Computed values

Task: estimate the r2SCAN+rVV10 result for YbGePCl (R3m) (+1.6% biaxial strain in the (0001) plane) (remark: 4f levels left out).
Answer: computed minimum direct energy gap 1.315 eV

Task: estimate the HSE06@PBE result for HfZr$_2$GeO$_8$ (I-4, tetragonal) ((001) plane strained biaxially by -1%).
Answer: computed minimum direct energy gap 6.475 eV

Q: What does r2SCAN give for Na2PtC2 (P-3m1)?
A: The computed minimum direct energy gap is 0.511 eV.

Q: What does PBE give for Ti2Pt2SiGe (P-4m2) (+1.6% biaxial strain in the (001) plane, other dimensions held)?
A: The computed minimum direct energy gap is 0.827 eV.

Task: estimate the RPBE result for ordered Hf$_{0.25}$Ti$_{0.75}$O$_2$ (P2/m, monoclinic) ((001) plane strained biaxially by -2.4%).
Answer: computed minimum direct energy gap 2.099 eV

Task: estimate the rSCAN result for the potassium silver indium chloride K2AgInCl6 (Fm-3m).
Answer: computed minimum direct energy gap 1.384 eV

Task: estimate the PBEsol result for ZrTiCo$_2$P$_2$ (P-4m2, tetragonal).
Answer: computed minimum direct energy gap 1.498 eV

Task: estimate the WC result for zinc telluride (ZnTe) ((110) plane strained biaxially by +1.5%).
Answer: computed minimum direct energy gap 1.004 eV
In the lab, unstrained ZnTe (cubic, F-43m) shows a band gap of 2.26 eV (300 K).

Q: What does HSEsol give for Ba$_3$SrSn$_4$O$_{12}$ (Pmm2, orthorhombic) (ε_[100] = +2.4%, uniaxial)?
A: The computed minimum direct energy gap is 2.635 eV.

Q: What does GW (G0W0 from PBE) give for ordered MoSe$_{1.5}$Te$_{0.5}$ (P3m1, trigonal) ((0001) plane strained biaxially by -1%)?
A: The computed minimum direct energy gap is 1.591 eV.
When MoSe1.5Te0.5 (alloy, P63/mmc) is measured, the optical gap is 1.42 eV (1 layer, photoluminescence peak).

Task: estimate the r2SCAN0 result for vacancy-ordered double perovskite Cs2SnCl6 (Fm-3m) (on the lattice of Tl2SnCl6).
Answer: computed minimum direct energy gap 4.786 eV
In experiments on unstrained Cs2SnCl6 (cubic vacancy-ordered perovskite, Fm-3m), the optical gap is 4.4 eV (powder, optical absorption).

Task: estimate the HSE06@PBE result for GaAlPSb (R3m, rhombohedral).
Answer: computed minimum direct energy gap 0.885 eV

Q: What does GW (G0W0 from PBE) give for aluminum tantalate (AlTaO$_4$) (I-4m2, tetragonal)?
A: The computed minimum direct energy gap is 4.157 eV.

Task: estimate the PBEsol result for Mg$_2$CdHgTe$_4$ (Cm, monoclinic) (+1.5% biaxial (001) strain at constant perpendicular cell length).
Answer: computed minimum direct energy gap 0.831 eV

Q: What does HSE06@PBE give for ordered Mg$_{0.5}$Zn$_{0.5}$O (I-42d, tetragonal)?
A: The computed minimum direct energy gap is 3.655 eV.
Experiment gives Mg0.5Zn0.5O (alloy, P63mc) a band gap of 4.5 eV (film).

Q: What does HSE06 give for SnO2 (P42/nmc)?
A: The computed minimum direct energy gap is 2.221 eV.
When SnO2 (P42/mnm) is measured, the band gap is 3.6 eV (n-type).

Q: What does PBEsol+D3(BJ)+SOC give for gallium(II) sulfide (GaS) (P-6m2, hexagonal) (using the GaSe cell parameters)?
A: The computed minimum direct energy gap is 0.758 eV.
Experimentally, unstrained GaS (phase not stated) has a smallest direct gap of 3.05 eV (single crystal, 77 K).

Q: What does mBJ give for ordered CdTe$_{0.5}$Se$_{0.5}$ (P-4m2, tetragonal) (-3.6% biaxial (110) strain at constant perpendicular cell length)?
A: The computed minimum direct energy gap is 1.706 eV.

Task: estimate the GW (G0W0 from PBE) result for cubic PTO (Pm-3m, cubic).
Answer: computed minimum direct energy gap 2.842 eV

Q: What does GLLB-SC give for ordered Ge$_{0.75}$Si$_{0.25}$O$_2$ (P2/m, monoclinic) (uniaxial ε_[001] = +1.6%, ε$_⊥$ = 0)?
A: The computed minimum direct energy gap is 3.620 eV.

Q: What does GW (G0W0 from PBE) give for cubic perovskite LAO ((111) plane strained biaxially by +4.5%)?
A: The computed minimum direct energy gap is 4.458 eV.
In experiments on unstrained LaAlO3 (R-3c), the band gap is 5.6 eV (single crystal, optical measurement).

Q: What does PBE give for lanthanum niobate (LaNbO$_4$) (P-4m2, tetragonal)?
A: The computed minimum direct energy gap is 1.970 eV.
When LaNbO4 (monoclinic fergusonite, C2/c) is measured, the band gap is 4.35 eV (powder, UV-vis diffuse reflectance).

Q: What does optB88-vdW give for ScNaZr$_2$O$_6$ (I-42m, tetragonal)?
A: The computed minimum direct energy gap is 3.204 eV.

Q: What does HSE06@PBE give for cubic perovskite lanthanum gallate?
A: The computed minimum direct energy gap is 5.326 eV.
Experiment gives LaGaO3 (Pnma) a band gap of 4.4 eV.